Simulation summary

* ordered Ba0.5Sr0.5TiO3 [P4/mmm, No. 123], +2.25% shear strain between [110] and [001]: MACE-MPA-0 (machine-learned potential) strain energy Es 2.283 meV per atom, shear stress 2.565 GPa
* ordered Ge1.5Si1.5N4 [Pm, No. 6], +4.5% shear strain between [100] and [010]: PBEsol mean nearest-neighbor separation 1.763 angstrom, min. N–1NN distance 1.732 angstrom, largest N–ligand distance in the first coordination shell 1.869 angstrom
* wurtzite lithium chloride, +1.5% shear strain between [0001] and [11-20]: PBEsol static dielectric constant 4.6 [experiment: unstrained LiCl (NaCl structure, Fm-3m): static permittivity = 12.08 (350 K)]
* Ba2HfVO6 [P4/mmm, No. 123]: PBE mean density of states in a window of roughly ±0.2 eV centred on EF 0.264 states/eV per atom, near-EF spin polarization 99.86 %, highest spin magnetic moment among all atomic sites 0.962 μ_B
* Ga3Sc2AlPN5 [P3, No. 143], +4.5% biaxial strain in the (11-20) plane: LDA harmonic mean of the directional hole effective masses 0.421 m_e
* MnCo2NiAl4 [Pmmm, No. 47], P4/mmm order: PBE magnetic moment per atom 0.12 μB/atom
* TaWN2 [P3m1, No. 156]: PET-OMat-S (machine-learned potential) atomic volume 12.6 Å³ per atom
* InGaN2 [Pna21]: HSE03 calculated E_gap 1.37 eV [experiment: In0.5Ga0.5N (alloy, wurtzite, P63mc): band gap = 1.75 eV (film, 295 K, optical absorption)]
* MgCd3Zn2Te6 [P3m1, No. 156], -2% biaxial strain in the (0001) plane: PBEsol calculated minimum direct band gap 0.778 eV
* ordered LiTa0.5Nb0.5O3 [R3, No. 146], -1.5% biaxial strain in the (11-20) plane: vdW-DF-cx calculated E_gap 3.43 eV
* GeSi5 [P3m1, No. 156]: LDA atomic volume 20.1 Å³ per atom
* Bi5SbTe9, sheet, +0.5% biaxial strain in its plane: HSEsol calculated E_gap 1.18 eV
* NbAlMo [P3m1]: MACE-MPA-0 (machine-learned potential) (remark: without LO-TO splitting) maximum zone-center phonon frequency (no LO-TO splitting) 273 cm-1
* InCuSn [I4/mmm, No. 139], on the lattice of AgCuSn: PBE calculated E_gap 0.00 eV
* L12 FePd3 [Pm-3m, No. 221], +0.8% biaxial strain in the (110) plane: MACE-MPA-0 (machine-learned potential) atomic volume 15.0 Å³ per atom
* LaFe2P2 [I4/mmm, No. 139], +1.6% biaxial strain in the (001) plane: MACE-MPA-0 (machine-learned potential) atomic volume 15.7 Å³ per atom